DFT results

- Au2FI (Amm2): PBE+D3(BJ) aggregate shear-wave velocity VS 0.848 km s⁻¹, Debye temperature from elastic constants 103.3 K
- Hf2WVO8 (C2/m): PBE average volume per atom 12.0 Å³ per atom
- trigonal Ga4TeSe3 (#156): PET-OMAD-S+D3(BJ) (machine-learned potential) average volume per atom 24.1 Å³ per atom
- Hf3ZrSe4Te4, sheet, +1.5% biaxial strain in its plane: PBE strain energy 3.646 meV atom⁻¹, mean in-plane stress (σxx + σyy)/2 (negative in compression) 0.707 N/m
- cubic lithium fluoride (LiF) (#225), uniaxial strain ε = -0.8% along [001]: LDA (remark: doubtful) harmonic mean of the directional hole effective masses 2.353 m₀
- Hf2NbTi2C5 (R3m), +1.5% biaxial strain in the (0001) plane: WC DOS within ~0.2 eV of EF 0.234 states/eV per atom
- hexagonal intermetallic HfLu (#187): LAK average volume per atom 26.3 Å³ per atom
- orthorhombic lead zirconium titanium oxide (Pb3ZrTi2O9) (#35), under 5 GPa: HSE06 theoretical minimum vertical band gap 4.171 eV
- rock-salt GaN (Fm-3m): r²SCAN+D3(BJ) formation energy per atom -0.28 eV atom⁻¹; vs expt.: GaN (P63mc): formation enthalpy = -37.7 kcal/mol (N2 equilibrium pressure)
- cubic SiGe3C4 (#215), uniaxial strain ∥ [001]: +2%, transverse dimensions constant: AM05 theoretical minimum vertical band gap 1.595 eV
- monoclinic indium gallium aluminum antimonide (InGa2Al2Sb5) (#8), +0.8% isotropic strain within the (010) plane: PBE unit cell dimension a 14.89 Å, b lattice parameter 4.439 Å, lattice parameter c 11.00 Å, crystallographic density Dx 4.810 g/cm3, average nearest-neighbour interatomic distance 2.720 Å, smallest first-neighbour distance of gallium 2.707 Å
- monoclinic BiSbTe3 (#10), uniaxial strain ε = +3% along [010]: r²SCAN+rVV10 theoretical minimum vertical band gap 0.182 eV
- hexagonal intermetallic IrCo3 (#187), +2% equibiaxial strain in (0001), other strain components zero: revTPSS DOS within ~0.2 eV of EF 1.107 states/eV per atom, average vF 2.830 10⁵ m/s, spin polarization around the Fermi energy -25.21 %, max. atomic spin moment ms 1.771 μB
- monoclinic NbW3S7Se (#6), uniaxial strain ∥ [010]: +1.5%, transverse dimensions constant: PBE+D3(BJ) (remark: doubtful) DOS within ~0.4 eV of EF 0.231 states/eV per atom
- ScCu2InO4 (C2/m): SevenNet-0+D3(BJ) (machine-learned potential) bulk modulus B0 132 GPa
- SnGe (R-3m), +3% biaxial strain in the (0001) plane: PBEsol DOS within ~0.2 eV of EF 0.201 states/eV per atom, average vF 4.855 10⁵ m/s, strain energy 13.71 meV atom⁻¹, average in-plane normal stress (+ tensile, − compressive) 2.481 GPa
- monoclinic cobalt nickel silicide (CoNi3Si4) (#6): GFN1-xTB (tight binding) (remark: doubtful: it relaxed to a cell whose proportions differ from the given one's by over 8%) average volume per atom 13.3 Å³ per atom
- La2Ni5Cu5 (Amm2), -3% biaxial strain in the (001) plane: PBE average volume per atom 14.6 Å³ per atom
- rhombohedral lead tin sulfide (PbSnS3) (#160), +2.4% isotropic strain within the (0001) plane: PBE (remark: doubtful: the average over energy may be far from the value at the Fermi level itself, and can even change the other way) DOS within ~0.2 eV of EF 0.171 states/eV per atom
- TiPdS4 (P2/m): rVV10 formation energy per atom -0.82 eV atom⁻¹
- WC-type TaC: PET-MAD-S 1.6 (machine-learned potential) min. optical phonon freq. at Γ (imag. as negative) 429.3 1/cm
- Mn2NiS2Se (P3m1): revPBE (remark: doubtful: it includes the strain energy of another functional's geometry) formation energy per atom -0.41 eV atom⁻¹
- In6GeSSe4, two-dimensional crystal: PBE+D3(BJ) DOS within ~0.2 eV of EF 0.154 states/eV per atom
- trigonal SnSi4C5 (#156), uniaxial strain ε = +1% along [1-100]: PBEsol average volume per atom 11.5 Å³ per atom
- monoclinic PdPt3SiGe3 (#6): r²SCAN DOS within ~0.2 eV of EF 0.230 states/eV per atom
- HfZr3O8 (P-42m), +1% biaxial strain in the (001) plane: LDA average volume per atom 10.8 Å³ per atom
- In6Se5S, two-dimensional crystal, biaxial in-plane strain ε = -1.2%: LDA ionization potential 6.37 eV
- tetragonal lithium manganese iron oxide (Li2MnFeO4) (#119): MACE-MPA-0 (machine-learned potential) average volume per atom 9.6 Å³ per atom
- calcite-type ScBO3, -1% isotropic strain within the (11-20) plane: PBE strain energy 1.959 meV atom⁻¹, average in-plane normal stress (+ tensile, − compressive) -2.931 GPa
- ZnSe (P6222): PET-MAD-S 1.6+D3(BJ) (machine-learned potential) average volume per atom 20.2 Å³ per atom; vs expt.: ZnSe (F-43m): volume = 22.55 Å³/atom (diffraction)
- Cu2FeGeS4 (I-42m), -1.6% uniaxial strain along [001]: PBE (remark: not the ground state) DOS within ~0.2 eV of EF 0.232 states/eV per atom, spin polarization around the Fermi energy -50.89 %, max. atomic spin moment ms 2.993 μB, strain energy 0.853 meV atom⁻¹, axial stress under uniaxial loading (tensile positive) -0.914 GPa; vs expt.: Cu2FeGeS4 (I-42m): ordered moment = 3.5 μB (for Fe, give or take 0.3, at 4.2 K, by neutron diffraction, on a powder)
- LaYAl2O6 (R32), +2.4% uniaxial strain along [0001]: revPBE harmonic mean of the directional hole effective masses 1.642 m₀